Calculated properties

WReCo4B2 [Amm2] / r²SCAN / volume 10 Å³ per atom
MnSb2Se5 [R-3m, no. 166] / r2SCAN+rVV10 / volume 25 Å³ per atom
VWCr2 [P4/nmm, no. 129] / r²SCAN / volume 14 Å³ per atom
MnFeGe [P-3m1, no. 164] / r²SCAN / volume 13 Å³ per atom
InAlSe2 [C2/c, no. 15] / r2SCAN+rVV10 / volume 26 Å³ per atom
LaBiO2 [P-3] / r2SCAN+rVV10 / volume 21 Å³ per atom
Hf2ZrNi9 [P63/mmc] / r²SCAN / volume 13 Å³ per atom
Mg2Fe2Se5 [C2/m, no. 12] / r2SCAN+rVV10 / volume 21 Å³ per atom
Bi2CoSnO6 [P-1, no. 2] / r2SCAN+U+rVV10 / volume 15 Å³ per atom
In3Ti2N5 [P3, no. 143] / r²SCAN / volume 14 Å³ per atom
MgMnTa2Se6 [Imm2, no. 44] / r2SCAN+rVV10 / volume 22 Å³ per atom
LiSiBO4 [I-4, no. 82] / r²SCAN / volume 9 Å³ per atom [experimental value: volume 9.29 Å³/atom (diffraction)]
Hf2V2Zn3 [P6/mmm, no. 191] / r²SCAN / volume 16 Å³ per atom
tungsten diarsenide (WAs2) [C2/m, no. 12] / r2SCAN+rVV10 / volume 17 Å³ per atom
K3OsTa2O6(BO3)2 [Ima2, no. 46] / r²SCAN / volume 13 Å³ per atom
Cu2CSe3 [C2] / r2SCAN+rVV10 / volume 19 Å³ per atom
ZrRh4Ir [Cmmm, no. 65] / r²SCAN / volume 15 Å³ per atom
Mn3RhH [P63/mmc, no. 194] / r²SCAN / volume 12 Å³ per atom
Si3BP5 [P-4, no. 81] / r2SCAN+rVV10 / volume 17 Å³ per atom
In2Sn3Si2 [Cmc21, no. 36] / r²SCAN / volume 27 Å³ per atom
Mn2CuAl [P4/mmm, no. 123] / r²SCAN / volume 14 Å³ per atom
CdTe [Pbca] / HSEsol / volume 36 Å³ per atom [experimental value: CdTe (F-43m): volume 34.01 Å³/atom (diffraction)]
La3MnBi5 [P63/mcm, no. 193] / r²SCAN / volume 30 Å³ per atom [experimental value: volume 29.46 Å³/atom (193 K, diffraction)]
Sr7LaHf2V6O24 [R-3m, no. 166] / GGA-PBEsol / volume 12 Å³ per atom
Y3AlN4 [Cmcm, no. 63] / r²SCAN / volume 14 Å³ per atom
NbV2Mn4Ga [I4/mmm, no. 139] / r²SCAN / volume 14 Å³ per atom
Co3Ni3Cu [R-3m] / r²SCAN / volume 11 Å³ per atom
RuIrO5 [Pmn21, no. 31] / r2SCAN+rVV10 / volume 11 Å³ per atom
ZnMnF4 [I41md, no. 109] / r2SCAN+U / volume 12 Å³ per atom
Cr2CoGa [P4/mmm, no. 123] / r²SCAN / volume 13 Å³ per atom
ZnScO [R-3m, no. 166] / r²SCAN / volume 15 Å³ per atom
Ti4NbWN6 [Cm, no. 8] / r²SCAN / volume 10 Å³ per atom